According to MS-B86bl, TiIrAl2(100) in I-4m2 (9.7-Å-thick slab) has a work function Φ of 4.3 eV.
At the HSE06 level, BaSrW2O8(100) in I-4m2 (7.8-Å-thick slab) shows an ionisation energy of 8.3 eV.
According to LDA, Au substituting for Si in SiO2 in I-42d (1 in 16) has a net spin magnetization integrated over the cell of 1 Bohr magnetons and a maximum spin magnetic moment on a single atom of 0.240 Bohr magnetons.
At the r2SCAN+D3(BJ)-ATM level, InAl3As2Sb2 in R3m shows a calculated direct band gap of 0.874 eV.
According to r²SCAN, the In_Mg (q = 0) defect (site 3 of 5) in Mg12In3Ga in P4/mmm (32-atom supercell) has an average outward movement of the atoms coordinating the defect site of 0.004 Å and a largest host-atom relaxation distance of 0.014 Å.
According to BEEF-vdW, Co6Cu2AgAl6 in Fmmm (remark: doubtful: it includes the strain energy of another functional's geometry) has an alloy formation enthalpy from the I4/mmm parent compounds Co2CuAl2 and Co2AgAl2 of 15.73 meV atom⁻¹.
According to rev-vdW-DF2, the Se_Sb (q = 0) defect in SbSeCl in P21/m (24-atom supercell) (remark: doubtful: the moment doesn't fit the electron count, so bands are partly filled on this k-mesh) has a net spin magnetization integrated over the cell of 0.703 Bohr magnetons and a maximum spin magnetic moment on a single atom of 0.170 Bohr magnetons.
At the v2-sregTM level, CuGa5 in I4/mcm shows a density of states within about 0.4 eV of the Fermi energy of 0.311 states/eV per atom.
At the HSE06 level, the N_i (q = 0) defect in CaPdIn5 in P4/mmm (vs. pure elements, 28 atoms/cell) (remark: doubtful: it includes the strain energy of another functional's geometry) shows a defect formation energy of 1.0 eV.
At the PBEsol level, Ba4SrCaN2Bi2 in Cmmm shows a volume per atom of 30 Å3/atom.
According to PBEsol, Ca2PdNi3As4 in P-4m2 has a density of states within about 0.4 eV of the Fermi energy of 0.548 states/eV per atom.
At the HSE12s level, LaHfAu2Ga2(11-20) in P-6m2 (4.4-Å-thick slab) (remark: doubtful: it includes the strain energy of another functional's geometry) shows a surface energy of 1.4 J/m².
According to r²SCAN, the Mo_Ta defect (site 2 of 2) in Ta3Ti2VC6 in P-1 (1 in every 6 substituted) has a substitution energy E_sub of 1.5 eV.
At the r²SCAN level, the (110) surface of AgAt in F-43m (11.7 Å film) (remark: doubtful: the cells may differ in a second way, such as a distortion that only some of them made, so their differences needn't come from the stated change) shows an ionisation energy of 5.8 eV.
According to optB86b-vdW, V4W(0001) in R-3m (13.0-Å-thick slab) (remark: doubtful: it includes the strain energy of another functional's geometry) has a surface energy of 3.2 J/m².
At the PET-OMat-S (machine-learned potential) level, Ca2RhPd3Ge4 in P-4m2 shows a heat of formation of -0.7 eV per atom.
According to PBEsol, Pt3In in P63/mmc has a heat of formation of -0.3 eV per atom.
According to HSE06, Ru4CoAl5(110) in P4/mmm (8.3-Å-thick slab) has a calculated band gap of 0.0 eV.
According to HSE06+D3(BJ), the V_I (q = 0) defect in AgC4NH3I in P-1 (60-atom supercell) has a calculated widest gap in the density of states around EF of 2.631 eV, a calculated E_LUMO − E_HOMO of 0.154 eV, a net spin magnetization integrated over the cell of 1 Bohr magnetons and a maximum spin magnetic moment on a single atom of 0.054 Bohr magnetons. As measured, undoped AgC4NH3I (P-1) has an optical gap of 2.92 eV (powder, diffuse reflectance).
According to HSE06, MgY2Se3 in I4/mmm (remark: doubtful: it includes the strain energy of another functional's geometry) has a heat of formation of -1.8 eV per atom.
According to r²SCAN, Co4GaSe8(001) in F-43m (15.0-Å-thick slab) has a density of states within about 0.2 eV of the Fermi energy of 0.444 states/eV per atom.
At the EAM (force field) level, Fe2Co2Pd(110) in I4/mmm (7.9-Å-thick slab) shows a surface energy of 1.7 J/m².
At the PET-OMAD-S (machine-learned potential) level, La2PdAl6(10-10) in P-3m1 (5.2-Å-thick slab) shows a surface energy of 0.9 J/m².
At the PBEsol level, the V_Au (q = 0) defect in Au3TaSe4 in P-43m (vs. pure elements, 32 atoms/cell) shows a defect formation energy of 0.3 eV.
At the HSE06+D3 level, a two-dimensional (2D) nanosheet of BiSb3S3Te3 in Pm (layer number N = 1) shows a cleaving energy of 0.2 J/m².
At the PBEsol level, the Bi_Sn defect in HfPd9Sn2 in P4/mmm (1 in every 4 substituted) shows a substitution energy E_sub of 1.2 eV.
At the r2SCAN+D3(BJ)-ATM level, the C_i (q = 0) defect in Ti2CSi MAX phase (vs. pure elements, 32 atoms/cell) shows a defect formation energy of 0.6 eV.
At the WC level, a (100) film of Hf4Se (about 8 Å thick) shows a calculated band gap of 0.0 eV.
At the PBEsol level, Ti3MoC3 in Cmcm shows a lowest ω_opt(Γ) (< 0 if imaginary) of 120.3 cm^-1.
At the HISS level, Ag2HgBr4(101) in I-42m (10.7-Å-thick slab) shows an ionisation energy of 7.9 eV.
At the r²SCAN level, the (110) surface of Y5Ru4Ni in P4/mmm (9.5 Å film) shows a mean NN distance of 2.819 Å, a film thickness measured between the outermost atomic centers of 7.301 Å and a closest atom–atom distance of 2.741 Å.
At the BEEF-vdW level, Ta4VN5 in P-6m2 shows a density of states within about 0.4 eV of the Fermi energy of 0.101 states/eV per atom.